Task: estimate the PBE+D3(BJ) result for Ag1 K1 Te1 (space group P4/nmm).
Answer: computed band gap 0.7 eV

Q: What does GGA-PBE give for an isolated sheet of ordered Hf0.5Zr0.5NCl (space group R3m) (number of layers: 2) (remark: doubtful)?
A: The electron affinity is 4.8 eV.

Task: estimate the GGA-PBEsol result for As1 Co1 P1 (space group P21).
Answer: computed smallest direct gap 0.349 eV

Task: estimate the PET-OMAD-S (machine-learned potential) result for Nb1 Ti3 Zr2 (space group P-6m2).
Answer: energy of formation 0.1 eV/atom

Task: estimate the GGA-PBEsol result for α-quartz silica (space group P3221).
Answer: volume 13 Å³/atom
When SiO2 (P3221) is measured, the volume is 12.56 Å³/atom (diffraction).

Task: estimate the GGA-PBEsol result for a (010)-oriented ordered In0.8Ga0.2P0.8As0.2 surface (space group Cm) (4.1 Å thick film).
Answer: surface energy 0.6 J/m2

Q: What does PET-MAD-S 1.6 (machine-learned potential) give for strontium incorporated on the lanthanum sublattice in Cu1 La2 Si3 (space group P-6m2) (substituted fraction x = 1/8)?
A: The substitution energy is 0.8 eV.

Q: What does GGA-PBE give for the (11-20) surface of hcp Ir (space group P63/mmc) (8.3 Å film)?
A: The surface energy is 2.7 J/m2.